DFT results

- Hf4Cd2O(1 0 0) (C2/m, #12): r²SCAN surface energy σ 1.30 J/m2
- A15 Nb3Sn(1 1 0) (Pm-3n, #223): r²SCAN (remark: on the first side of (110), next to Nb) energy barrier for H2O dissociation from the molecularly adsorbed state (r²SCAN) 0.24 eV, r²SCAN transition state energy for dissociative chemisorption of H2O -0.894 eV, r2SCAN final-state (FS) energy of H2O split into neighbouring adsorbates -3.20 eV
- Nb3Se2(0 0 1) (I4/mmm, #139): RPBE RPBE adsorption energy of H 0.63 eV
- HfRhCu2(1 1 1) (I4/mmm, #139): r²SCAN+rVV10 surface energy σ 2.39 J/m2
- CaNi47Cu16 (I4/mmm, #139): r²SCAN shear modulus G 79 GPa, Young's modulus 210 GPa
- LiGeSbSe3 (P1, #1): r²SCAN+rVV10 crystal density 5.20 g/cc, signed distance to the hull of all other phases (positive above) 29 meV atom⁻¹, E_coh per atom 3.30 eV/atom
- TaNbC2 (R-3m, #166): r²SCAN+rVV10 total magnetic moment per atom 0.00 μ_B/atom
- Sr2Ca(PO4)2 (R-3m, #166): r²SCAN average volume per atom 12.4 A^3/atom
- BaMgF4 (Cmc21, #36): HSE06 calculated smallest valence-to-conduction band separation at the same k-point 9.23 eV, crystal density 4.45 g/cc, signed distance to the hull of all other phases (positive above) 2 meV atom⁻¹ [expt.: optical gap 9.5 eV (absorption onset from transmission and excitation spectra), density 4.5 g/cm³]
- SrWO4 (P4/nbm, #125): r²SCAN+rVV10 shear modulus G 38 GPa, Young's modulus 98 GPa
- alpha-Zn2V2O7, Fe substituting for vanadium: the study of a defect (r²SCAN, against HSE06's band edges) defect formation energy at mid-gap under the most favorable growth conditions 2.27 eV
- ThIr2O6 (P-31m, #162), neutral vacancy on the O sublattice, O-rich: r²SCAN E_f 3.00 eV